Simulation summary

Q: What does r2SCAN give for ZrPtSi (F4̄3m, no. 216) (remark: without LO-TO splitting)?
A: The ω_max(Γ) is 264 cm⁻¹.

Task: estimate the PBE result for a sheet of Ga2TeSe (remark: without LO-TO splitting).
Answer: ω_max(Γ) 284 cm⁻¹

Q: What does LDA give for ordered AlAs₀.₅Sb₀.₅ (P3m1, no. 156) (-1% uniaxial deformation along [11̄00]) (remark: without LO-TO splitting)?
A: The ω_max(Γ) is 368 cm⁻¹.

Task: estimate the PBEsol result for trigonal K₃NaCr₂O₈ (remark: without LO-TO splitting).
Answer: ω_max(Γ) 986 cm⁻¹
In the lab, it shows a highest zone-centre phonon of 943.5 cm⁻¹ (powder, 297 K, infrared absorption).

Task: estimate the PBEsol result for rock-salt lead sulfide (+2.4% [001] uniaxial strain, lateral dimensions fixed) (remark: without LO-TO splitting).
Answer: ω_max(Γ) 75 cm⁻¹
As measured, unstrained PbS (Fm-3m) has a highest zone-centre phonon of 65 cm⁻¹ (at 300 K).

Q: What does PET-OMAD-S (machine-learned potential) give for ZnGeN₂ (zinc germanium nitride) (R3m, no. 160) (+1.6% (0001) biaxial strain) (remark: without LO-TO splitting)?
A: The ω_max(Γ) is 750 cm⁻¹.
Experiment gives unstrained ZnGeN2 (Pna21) a highest zone-centre phonon of 785.9 cm⁻¹ (single crystal, polarized micro-Raman).

Q: What does PBEsol give for Ta₂CS (R3̄m, no. 166) (remark: without LO-TO splitting)?
A: The ω_max(Γ) is 713 cm⁻¹.

Task: estimate the PBEsol result for ZrVN2 (R-3m) (remark: without LO-TO splitting).
Answer: ω_max(Γ) 575 cm⁻¹

Task: estimate the PBEsol result for cubic YSn₃ (-2.4% uniaxial deformation along [111]) (remark: without LO-TO splitting).
Answer: ω_max(Γ) 162 cm⁻¹

Q: What does MACE-MPA-0 (machine-learned potential) give for Y₂TiAlO₆ (P4/mmm, no. 123) (remark: without LO-TO splitting)?
A: The ω_max(Γ) is 711 cm⁻¹.

Task: estimate the PBEsol result for Ti₂InC MAX phase (at a pressure of 6 GPa) (remark: without LO-TO splitting).
Answer: ω_max(Γ) 676 cm⁻¹

Q: What does PET-OMAD-S (machine-learned potential) give for Lu₄C₂TeSe (R3m, no. 160) (remark: without LO-TO splitting)?
A: The ω_max(Γ) is 566 cm⁻¹.

Task: estimate the GFN1-xTB (tight binding) result for CoNiSi₂ (P4/mmm, no. 123) (-1.2% (100) biaxial strain) (remark: without LO-TO splitting).
Answer: ω_max(Γ) 325 cm⁻¹

Task: estimate the PBEsol result for S (P3121) (remark: without LO-TO splitting).
Answer: ω_max(Γ) 472 cm⁻¹
In the lab, S (Fddd) shows a highest zone-centre phonon of 477 cm⁻¹ (the highest of the modes with A_g symmetry, below 20 K, by vibrational spectroscopy).

Task: estimate the PBEsol result for hcp Mg (P63/mmc) (-1.2% biaxial strain in the (11-20) plane) (remark: without LO-TO splitting).
Answer: ω_max(Γ) 262 cm⁻¹
Experiment gives unstrained Mg (hcp, P63/mmc) a highest zone-centre phonon of 7.23 THz (290 K, Γ3+ mode, from force-constant fit to measured phonon data).

Task: estimate the PBEsol result for La₂ScAlO₆ (R3̄, no. 148) (+1.6% (0001) biaxial strain) (remark: without LO-TO splitting).
Answer: ω_max(Γ) 691 cm⁻¹

Q: What does PET-OMat-S (machine-learned potential) give for ScAlS₂Se (P2/m, no. 10) (remark: without LO-TO splitting)?
A: The ω_max(Γ) is 428 cm⁻¹.

Q: What does MACE-MPA-0 (machine-learned potential) give for SnSi4Ge5 (R3m) (remark: without LO-TO splitting)?
A: The ω_max(Γ) is 396 cm⁻¹.

Q: What does PET-MAD-S 1.6 (machine-learned potential) give for ordered Ga₀.₈Al₀.₂N (R3̄m, no. 166) (remark: without LO-TO splitting)?
A: The ω_max(Γ) is 709 cm⁻¹.

Q: What does SevenNet-l3i5 (machine-learned potential) give for TiSiN2O (Cc) (remark: without LO-TO splitting)?
A: The ω_max(Γ) is 932 cm⁻¹.

Q: What does MACE-MPA-0 (machine-learned potential) give for SnPbGe₂ (R3m, no. 160) (remark: without LO-TO splitting)?
A: The ω_max(Γ) is 175 cm⁻¹.

Q: What does PBE give for cinnabar-type mercury telluride (remark: without LO-TO splitting)?
A: The ω_max(Γ) is 168 cm⁻¹.
Experiment gives HgTe (zinc blende, F-43m) a highest zone-centre phonon of 116 cm⁻¹ (film, 1.5 K, resonant Raman scattering).

Q: What does PBEsol give for hcp Cd (P63/mmc) (+0.75% uniaxial strain along [11-20]) (remark: without LO-TO splitting)?
A: The ω_max(Γ) is 118 cm⁻¹.

Task: estimate the EAM (force field) result for W₃Mo₃PtAg (Pmmm, no. 47) (remark: without LO-TO splitting).
Answer: ω_max(Γ) 194 cm⁻¹

Task: estimate the r2SCAN result for BaSe₃ (barium triselenide) (P4̄2₁m, no. 113) (remark: without LO-TO splitting).
Answer: ω_max(Γ) 253 cm⁻¹

Q: What does PBE give for Ba₃Ca₃AlBiO₂ (P4̄m2, no. 115) (remark: without LO-TO splitting)?
A: The ω_max(Γ) is 354 cm⁻¹.

Task: estimate the PBE result for IrCoSi₄ (P4/mmm, no. 123) (remark: without LO-TO splitting).
Answer: ω_max(Γ) 392 cm⁻¹

Q: What does PET-OMat-S (machine-learned potential) give for delafossite LuAgO2 (R-3m) (+1.5% uniaxial strain along [11-20]) (remark: without LO-TO splitting)?
A: The ω_max(Γ) is 596 cm⁻¹.

Task: estimate the Stillinger-Weber (force field) result for CdHg2SeTe2 (P3m1) (remark: without LO-TO splitting).
Answer: ω_max(Γ) 204 cm⁻¹

Q: What does GFN1-xTB (tight binding) give for ordered Sn₀.₁Si₀.₉ (I4̄m2, no. 119) (remark: without LO-TO splitting)?
A: The ω_max(Γ) is 457 cm⁻¹.

Q: What does SevenNet-l3i5 (machine-learned potential) give for CuCo₆ (Cmcm, no. 63) (remark: without LO-TO splitting)?
A: The ω_max(Γ) is 334 cm⁻¹.

Task: estimate the PBEsol result for Sr₂TiSnO₆ (Fm3̄m, no. 225) (remark: without LO-TO splitting).
Answer: ω_max(Γ) 822 cm⁻¹